DFT results

PBEsol+D3(BJ) gives the (100) surface plane of SrCaGe [P4/nmm, #129] (12.2 Å film) (remark: doubtful: it includes the strain energy of another functional's geometry) a specific surface energy of 0.90 J m⁻².
DFT-r2SCAN gives a neutral missing Ni atom (VNi) in Co₂PdNi [P-6m2, #187] (36-atom cell) (remark: doubtful) a total spin magnetic moment of the cell of 43.98 μ_B.
PBEsol+U+D3(BJ)-ATM gives the (100) surface plane of KSmPdO₃ [C2/m, #12] (6.3 Å film) an E_vac − E_VBM of 2.94 eV.
WC gives the (100) surface plane of LaYBC₂ [I4mm, #107] (11.2 Å film) (remark: doubtful: it includes the strain energy of another functional's geometry) a specific surface energy of 1.64 J m⁻².
DFT-PBEsol predicts that Pt substituting for Ag in Y4AgIn [P4/mmm] (1 in 4) has a density of electronic states g(E) within roughly 0.4 eV on either side of the Fermi level of 1.193 states/eV per atom.
DFT-PBEsol gives MgTiIrGa [F-43m, #216] a stiffness matrix element C44 of 115.9 GPa and a ν (Hill average) of 0.333.
PBEsol+DMFT predicts that a Cr substitutional on Ti (CrTi) (site 1 of 2) in hexagonal BaTiO₃ [P6₃/mmc, #194] (1 in 6) has a largest screened d-shell local moment in the paramagnetic phase of 1.968 μ_B and a largest instantaneous d-shell magnetic moment of 2.332 μ_B.
DFT-HSE06 predicts that the (100) surface plane of LaSe₂ [Immm, #71] (4.3 Å film) has a computed energy gap of 2.61 eV. Experiment gives LaSe2 (P21/c) a band gap of 1.06 eV (film, optical transmission).
DFT-PBEsol gives BaSrAl₄O₈ [Imm2, #44] a length of lattice vector a of 8.310 angstrom, a b of 9.086 angstrom and a lattice constant c of 5.079 angstrom.
DFT-HSE06 predicts that the (10-11) surface plane of PtAg₂ [P-3m1, #164] (6.9 Å film) has an E_vac − EF of 4.53 eV.
MACE-MPA-0+D3(BJ) (machine-learned potential) gives Cs₂KMoBrCl₅ [I4mm, #107] a formation energy per atom of -1.76 eV per atom.
DFT-PBEsol gives a neutral missing Hf atom (VHf) in Mg₃HfPd₄ [P4/mmm, #123] (32-atom cell, from the pure elements) a formation energy E_f of 2.17 eV.
DFT-PBEsol gives a neutral missing Y atom (VY) in YZr₂Zn [P4mm, #99] (32-atom cell, from the pure elements) a formation energy E_f of 1.63 eV.
optB88-vdW predicts that YZrCu2Ga2 [P-6m2] has a density of electronic states g(E) within roughly 0.2 eV on either side of the Fermi level of 0.791 states/eV per atom.
DFT-r2SCAN predicts that a Co substitutional on Rh (CoRh) in IrRh₃ [Pm-3m, #221] (1 in 24) has a length of lattice vector a of 3.805 angstrom, a mean dopant–neighbour distance over the 12 closest atoms of 2.676 angstrom and a per-atom volume change ΔV/V0 of -0.472 %.
DFT-HSE06 predicts that a neutral missing P atom (VP) (site 6 of 6) in In₇P₆Sb [P1, #1] (28-atom cell, from the pure elements) (remark: doubtful: it includes the strain energy of another functional's geometry) has a formation energy E_f of 3.02 eV.